{"formula": "HfGeO4", "sg": "I41/a, #88", "case": "+3% (001) biaxial strain", "xc": "DFT (PBEsol)", "atomic volume [Å^3/atom]": 10.6, "experiment": "unstrained HfGeO4 (I41/a): volume = 10.34 Å³/atom (diffraction)"}
{"formula": "chalcopyrite MgSiN2", "xc": "SevenNet-0+D3(BJ) (machine-learned potential)", "atomic volume [Å^3/atom]": 10.5}
{"formula": "ferroelectric LiNbO3", "case": "initial structure: R3c", "xc": "MACE-MPA-0 (machine-learned potential)", "atomic volume [Å^3/atom]": 11.2, "experiment": "volume = 10.62 Å³/atom (293 K, diffraction)"}
{"formula": "Co3NiSiGe", "sg": "P3m1, #156", "xc": "SevenNet-0 (machine-learned potential)", "atomic volume [Å^3/atom]": 11.1}
{"formula": "KAsO3", "sg": "Fd-3m, #227", "case": "under 4 GPa pressure", "xc": "PET-OMat-S (machine-learned potential)", "atomic volume [Å^3/atom]": 12.3, "experiment": "KAsO3 (P21/c) at ambient pressure: volume = 17.18 Å³/atom (100 K, diffraction)"}
{"formula": "BaAl2HfO6", "sg": "Imm2, #44", "xc": "DFT (PBE)", "atomic volume [Å^3/atom]": 11.3}
{"formula": "Ti2CN", "sg": "Pmm2, #25", "xc": "GFN1-xTB (tight binding)", "atomic volume [Å^3/atom]": 10.2}
{"formula": "NaZn2", "sg": "P6/mmm", "xc": "DFT (PBEsol)", "atomic volume [Å^3/atom]": 18.0}
{"formula": "Ag2TaNbO6", "sg": "R-3, #148", "xc": "PET-MAD-S 1.6 (machine-learned potential)", "atomic volume [Å^3/atom]": 12.0}
{"formula": "sphalerite ZnSe", "case": "+1.5% (001) biaxial strain", "xc": "r2SCAN meta-GGA", "atomic volume [Å^3/atom]": 22.8, "experiment": "unstrained ZnSe (F-43m): volume = 22.76 Å³/atom (diffraction)"}
{"formula": "WGe2", "sg": "I4/mmm, #139", "xc": "r2SCAN meta-GGA", "atomic volume [Å^3/atom]": 15.1}
{"formula": "GaBN2", "sg": "P3m1, #156", "xc": "DFT (PBEsol)", "atomic volume [Å^3/atom]": 8.6}